Computed values

We ran PBEsol on Nb2WO8 (space group Cm, monoclinic) and found that its heat of formation is -2.5 eV per atom. When HfNb4C5 (space group R-3m, rhombohedral) is calculated with HSE06 (remark: doubtful: it includes the strain energy of another functional's geometry), the heat of formation is -0.8 eV per atom. We ran LAK on SnSeO5 (space group C2/c) and found that its computed lowest direct bandgap is 2.612 eV. We ran HSE06 on YbAsO4 (space group I41/amd) (remark: 4f levels left out) and found that its computed energy band gap is 6.0 eV. We ran PET-OMat-S (machine-learned potential) on Ge3Sn2SeTe4 (space group Cm) and found that its bulk elastic modulus is 29 GPa. When K3CrO4 (space group I-42m) is calculated with HSE06, the net magnetization is 0.1 μB per atom. We ran r2SCAN+D3(BJ)-ATM on C7H3F2N (space group P21/m) and found that its electron effective mass is 2.49 mₑ. We ran HSE06 on Pb4CdS3Se2 (space group R3m, rhombohedral) (-0.75% isotropic strain within the (11-20) plane) and found that its lattice constant c is 51.10 Å, its volumetric mass density is 7.612 g/cc, its mean nearest-neighbour (NN) spacing is 2.905 Å, its distance from cadmium to the closest atom in its first coordination shell is 2.749 Å, its largest Cd–ligand distance in the first coordination shell is 2.889 Å and its perpendicular strain ε⊥ along the (11-20) normal is 0.797 %. When Ta7Ru (space group I4/mmm) is calculated with HISS, the average DOS within approximately ±0.2 eV of the Fermi level is 0.648 states/eV per atom. We ran r²SCAN on InAl2Ga2Sb5 (space group P1, triclinic) and found that its heat of formation is -0.2 eV per atom. We ran AM05 on MgCdScN (space group R3m, rhombohedral) and found that its average DOS within approximately ±0.4 eV of the Fermi level is 0.592 states/eV per atom. We ran PET-OMat-S (machine-learned potential) on Sc6CuTeSe (space group P-62c, hexagonal) and found that its shear sound speed (polycrystalline) is 2.697 km s⁻¹ and its ΘD (elastic) is 324.3 K. When MoO2 (space group Pa-3) is calculated with SCAN+rVV10, the net magnetization is 0.7 μB per atom. When Mg6GeO8 (space group Fm-3m, cubic) (+0.8% isotropic strain within the (001) plane) is calculated with DD-r2SCANH, the computed energy band gap is 7.9 eV. We ran WC on Ag5Ge (space group R32, rhombohedral) (remark: doubtful: it includes the strain energy of another functional's geometry) and found that its heat of formation is 0.0 eV per atom. When ZrGa12 (space group Fm-3m, cubic) is calculated with HSE06, the V/N is 22 Å³ per atom. We ran mTASK on InSnO3 (space group P-31m, trigonal) and found that its computed lowest direct bandgap is 2.393 eV. When Zr2TiTaS8 (space group P-3m1) is calculated with rev-vdW-DF2, the average DOS within approximately ±0.4 eV of the Fermi level is 0.311 states/eV per atom. We ran r2SCAN+D3(BJ) on CH7N7O4 (space group Pc, monoclinic) (under 2 GPa pressure) and found that its cell length a is 3.250 Å, its cell length b is 7.123 Å, its lattice constant c is 13.56 Å, its volumetric mass density is 1.929 g/cc, its mean nearest-neighbour (NN) spacing is 1.115 Å and its distance from hydrogen to the closest atom in its first coordination shell is 1.007 Å. Experiment gives CH7N7O4 (Pc) a = 3.599 Å (single crystal, 293 K, single-crystal X-ray diffraction, on the paper's own axes). We ran LDA on SbS2H (space group R3m, rhombohedral) and found that its lowest Γ-point phonon frequency excluding acoustic modes (imaginary reported as negative) is -65.35 cm^-1. We ran GFN1-xTB (tight binding) on PbGeSi4N8 (space group I-4, tetragonal) and found that its mh* (harmonic average over directions) is 1.930 mₑ, its polycrystalline shear modulus in the Voigt-Reuss-Hill approximation is 77.99 GPa, its polycrystalline Young's modulus (Hill) is 201.4 GPa, its single-crystal elastic constant C11 is 238.2 GPa and its single-crystal elastic constant C12 is 128.6 GPa. We ran r²SCAN on YLu2NbO7 (space group Cmcm, orthorhombic) and found that its mh* (harmonic average over directions) is 2.202 mₑ. When PtNi3SiGe (space group P-6m2, hexagonal) (cell parameters taken from CoNi3SiGe) is calculated with PBEsol, the average DOS within approximately ±0.2 eV of the Fermi level is 0.506 states/eV per atom. We ran HSE06 on Ge3SeSTe (space group C2/c, monoclinic) and found that its computed lowest direct bandgap is 0.187 eV. When CsF (space group Fm-3m) (on the lattice of TlF) is calculated with SCAN, the electron effective mass is 0.50 mₑ. We ran PBEsol on Fe13Ni (space group Amm2, orthorhombic) (-0.75% isotropic strain within the (100) plane) (remark: doubtful) and found that its net magnetization is 0.1 μB per atom. We ran HSE06 on L12 titanium trialuminide (space group Pm-3m, cubic) (-0.75% isotropic strain within the (001) plane) and found that its computed energy band gap is 0.0 eV. Measurements on unstrained TiAl3 (phase not stated) find a band gap of 0 eV (metallic, no gap). When MoNi4 (space group I4/m) is calculated with WC, the average DOS within approximately ±0.2 eV of the Fermi level is 1.040 states/eV per atom. When ScNi3Si2 (space group P6/mmm) (on the lattice of YNi3Si2) is calculated with PBEsol, the average DOS within approximately ±0.2 eV of the Fermi level is 0.769 states/eV per atom and the largest local spin magnetic moment μ_spin is 0.000 Bohr magnetons. When Hg4SrAs2 (space group R-3m, rhombohedral) is calculated with PBEsol+D3(BJ), the computed energy band gap is 0.0 eV. We ran PBEsol on ordered Sr0.8Ca0.2S (space group I4/mmm, tetragonal) and found that its mh* (harmonic average over directions) is 0.495 mₑ, its polycrystalline shear modulus in the Voigt-Reuss-Hill approximation is 35.57 GPa, its polycrystalline Young's modulus (Hill) is 87.64 GPa, its single-crystal elastic constant C11 is 99.08 GPa and its single-crystal elastic constant C12 is 45.09 GPa. We ran WC on Ga2S2Te (space group Immm) and found that its V/N is 23 Å³ per atom.